Calculated properties

With r2SCAN meta-GGA, we obtain for a (100) slab of NiSi (Pmmn) (5.9 Å film) an electronic DOS in a window of about ±0.2 eV centered on the Fermi energy of 0.340 states/eV per atom.
With DFT (PBE), we obtain for a (110) slab of B2 RuAl (Pm$\bar{3}$m) (12.6 Å film) an electronic DOS in a window of about ±0.2 eV centered on the Fermi energy of 0.929 states/eV per atom.
With optB86b-vdW, we obtain for ordered Ge$_{0.75}$Sn$_{0.25}$ (R3m) an electronic DOS in a window of about ±0.2 eV centered on the Fermi energy of 0.084 states/eV per atom.
With r2SCAN meta-GGA, we obtain for Pd (Fd-3m) an electronic DOS in a window of about ±0.2 eV centered on the Fermi energy of 1.522 states/eV per atom.
Calculations on η2-AlCu (C2/m) with DFT (PBE) yield an electronic DOS in a window of about ±0.2 eV centered on the Fermi energy of 0.215 states/eV per atom.
With DFT-LDA, we obtain for a (110) slab of CoAgAl$_2$ (P4/mmm) (8.1 Å film) an electronic DOS in a window of about ±0.2 eV centered on the Fermi energy of 0.496 states/eV per atom.
With DFT (PBE), we obtain for a (001) slab of VW$_2$Si$_6$ (Fmmm) (13.6 Å film) an electronic DOS in a window of about ±0.2 eV centered on the Fermi energy of 0.561 states/eV per atom.
With r2SCAN meta-GGA, we obtain for MoGeO$_4$ (Cmmm) (remark: not the ground state) an electronic DOS in a window of about ±0.2 eV centered on the Fermi energy of 0.229 states/eV per atom, a spin polarization P close to the Fermi level of 65.70 % and a largest on-site spin moment of 0.956 Bohr magnetons.
With DFT (PBE), we obtain for a free-standing 2D crystal of HfTeS$_2$ (P2$_1$/m) (2 layers) an electronic DOS in a window of about ±0.2 eV centered on the Fermi energy of 0.127 states/eV per atom.
With DFT (PBEsol), we obtain for SrSnP (P4/nmm) an electronic DOS in a window of about ±0.2 eV centered on the Fermi energy of 0.267 states/eV per atom.
Calculations on a (110) slab of B2 NiAl (Pm$\bar{3}$m) (6.1 Å film) with DFT-LDA yield an electronic DOS in a window of about ±0.2 eV centered on the Fermi energy of 0.552 states/eV per atom.
With optB86b-vdW, we obtain for a (110) slab of B2 ScCu (Pm$\bar{3}$m) (4.6 Å film) an electronic DOS in a window of about ±0.2 eV centered on the Fermi energy of 1.102 states/eV per atom.
With DFT (PBEsol), we obtain for a (110) slab of ordered Zr$_{0.5}$Hf$_{0.5}$N (P4/mmm) (4.5 Å film) an electronic DOS in a window of about ±0.2 eV centered on the Fermi energy of 0.486 states/eV per atom.
Calculations on a (0001) slab of D019 Mg$_{0.25}$Cd$_{0.75}$ (10.0 Å film) with DFT (PBE) (remark: doubtful) yield an electronic DOS in a window of about ±0.2 eV centered on the Fermi energy of 0.372 states/eV per atom.
With DFT (PBEsol), we obtain for Co (Fm-3m) an electronic DOS in a window of about ±0.2 eV centered on the Fermi energy of 1.144 states/eV per atom, an average Fermi velocity of 3.727 10⁵ m/s, a spin polarization P close to the Fermi level of -73.64 % and a largest on-site spin moment of 1.585 Bohr magnetons. When Co (cubic close-packed (fcc), nanocrystalline, Fm-3m) is measured, the ordered moment is 1.8 μB (film, 21.6 nm, for Co, 300 K, SQUID magnetometry).
Calculations on a (100) slab of rutile-type RuO$_2$ (11.2 Å film) with DFT (PBEsol) yield an electronic DOS in a window of about ±0.2 eV centered on the Fermi energy of 0.589 states/eV per atom.